With DFT-LDA, we obtain for Li2VSe2 (P-4m2) (spin-restricted) an electronic DOS in a window of about ±0.4 eV centered on the Fermi energy of 1.077 states/eV per atom and an energy relative to the solution obtained from ferromagnetic initial spins of 386.2 meV per V atom.
Calculations on Sn3N4 (I-43d) with DFT-LDA (remark: without LO-TO splitting) yield a highest-frequency Γ mode without LO–TO splitting of 734 cm^-1.
With SevenNet-l3i5 (machine-learned potential), we obtain for PtNi3GeSi3 (Pm) (+1.5% [001] uniaxial strain) a strain energy Es of 0.829 meV/atom and an applied uniaxial stress (σ > 0 for tension) of 1.329 GPa.
Calculations on NbWMo2Ge8 (Pmmm) with MACE-MPA-0 (machine-learned potential) (remark: without LO-TO splitting) yield a highest-frequency Γ mode without LO–TO splitting of 250 cm^-1.
Calculations on AlGa3N4 (P-43m) with GGA-PBEsol (remark: without LO-TO splitting) yield a highest-frequency Γ mode without LO–TO splitting of 693 cm^-1.
With r2SCAN meta-GGA, we obtain for ZnCd2Hg3S3Te3 (Cm) a formation enthalpy of -0.4 eV/atom.
Calculations on α-Co (-3% (0001) biaxial strain) with GGA-PBE yield an electronic DOS in a window of about ±0.2 eV centered on the Fermi energy of 0.918 states/eV per atom, a mean magnitude of the group velocity on the Fermi surface of 3.428 10⁵ m/s, a spin polarization ratio near the Fermi energy of -66.74 %, a largest local spin magnetic moment μ_spin of 1.580 μB, a strain energy Es of 32.81 meV/atom and a ⟨σ∥⟩ (tension positive) of -16.98 GPa. When unstrained Co (P63/mmc) is measured, the ordered moment is 1.71 μB (powder, for Co).
With GGA-PBEsol, we obtain for ordered Sc0.5Al0.5N (C2/m) (-3% [001] uniaxial strain) a maximum first-shell bond length around nitrogen of 2.192 angstrom and an average transverse strain of 0.634 %.